## hexagonal CuZnAs [P6₃mc], -4.5% biaxial (112̄0) strain at constant perpendicular cell length
HSE06 results
calculated band gap: 0.00 eV

## hexagonal ruthenium(III) iodide (RuI₃) [P6₃/mcm]
HSE06+D3(BJ) results
calculated band gap: 0.00 eV

## Nb2Fe3Co [P63/mmc]
PBEsol+DMFT results
calculated band gap: 0.00 eV

## trigonal PbCd₂S₃ [P3m1]
PBEsol results
calculated band gap: 1.40 eV

## trigonal VPtSe₂Te₂ [P3̄m1], in the TaPtSe₂Te₂ lattice
PBEsol+DMFT results
calculated band gap: 0.00 eV

## GaB3N2P2, sheet
GW (G0W0@r²SCAN) results
calculated band gap: 3.30 eV

## Ge2S3H2 [R-3], at 3 GPa
r²SCAN+D3(BJ) results
calculated band gap: 2.31 eV

## monoclinic PdHCl₆ [C2/m]
rMS-RPBEl results
calculated band gap: 0.00 eV

## rhombohedral RuNiF₆ [R3̄], in the FeNiF₆ lattice
AM05 results
calculated band gap: 0.00 eV

## rhombohedral LaSn₂BiO₆ [R3̄], in the LaSn₂TaO₆ lattice
PBE0@PBE results
calculated band gap: 3.10 eV

## monoclinic AgCNS [C2/c], (100) in-plane biaxial strain of -1%
LC-ωPBE results
calculated band gap: 8.49 eV
measured: AgCNS (C2/c): band gap 3.4 eV (powder, nanostructure, diffuse reflectance)

## tetragonal Ag₂PbSiO₄ [I4̄], under an applied pressure of 12 GPa
LDA results
calculated band gap: 1.34 eV

## monoclinic Si₂H₂Cl₄ [P2₁/c]
RS-DDH results
calculated band gap: 7.44 eV

## orthorhombic C₆H₂Br₂N₂O [P2₁2₁2₁], under an applied pressure of 1 GPa
HSE06+D3 results
calculated band gap: 2.81 eV

## monoclinic Hf₂IrAl₅ [C2/m]
HSE06 results
calculated band gap: 0.00 eV

## orthorhombic NbFe₂B₄ [Immm]
PBEsol+DMFT results
calculated band gap: 0.00 eV